crystal & space group & system & experimental value & method & calculated band gap [eV] \\
\hline
Ga2AlPAs2 & I-4m2 & P = 0.5 GPa & - & HSE06 & 2.14 \\
K3Ga3S3Te2Se & P31m & - & - & HSEsol+SOC & 0.00 \\
Ti3TaSn2 & P-3m1 & - & - & rev-vdW-DF2 & 0.00 \\
ZrTa5Pt2 & P-4m2 & - & - & SG4 & 0.00 \\
La2PtAg & P4/mmm & same cell size and shape as Y2PtAg & - & LDA (VWN) & 0.00 \\
Ta3Ag2 & Fmmm & - & - & r2SCAN & 0.00 \\
YTl2BiSe2S2 & P2/m & - & - & HLE16 & 1.78 \\
Ba5Bi2OSe & P4/mmm & - & - & HSE06 & 1.03 \\
β-GaSe & P63/mmc & uniaxial strain ε = -1.5% along [1-100] & unstrained GaSe (P63/mmc): band gap 2.0 eV & LDA & 0.83 \\
CsSnTeS2 & P1 & - & - & ωB97X & 6.39 \\
SrO3 & Aea2 & - & - & HSE06 & 4.48 \\
Al2AsBi & I-42d & on the lattice of Ga2AsBi & - & HSE12s & 1.42 \\
B2NP & P3m1 & -1.5% biaxial strain in the (11-20) plane & - & LC-ωPBE & 5.71 \\
ZnRhF6 & R-3 & +2.4% biaxial (0001) strain at constant perpendicular cell length & - & HSE06 & 2.19 \\
LuScIn2N4 & I4/mmm & P = 8 GPa & - & r2SCAN & 0.91 \\
half-Heusler ZrPtSn & - & - & - & WC & 0.97 \\